DFT results

Compound  Space group  System  Theory  Theoretical electronic band gap [eV]  expt.
monoclinic Na2TaNbO6  Cm, #8  -  HSE06@PBE  4.0  -
In4AlP5  R3m  -1% biaxial strain in the (0001) plane  DFT (PBE)  0.8  Al0.2In0.8P (P63mc): band gap 1.8 eV (nanostructure, 300 K, broad cathodoluminescence peak assigned to the shell)
θ-Al2O3  C2/m  +1% biaxial strain in the (001) plane  HSE06@PBE  6.2  unstrained Al2O3 (θ, C2/m): band gap 7.4 eV
hexagonal BP  P-6m2, #187  (0001) plane strained biaxially by +2%  HSE06@PBE  1.1  unstrained BP (zinc blende, F-43m): band gap 2.0 eV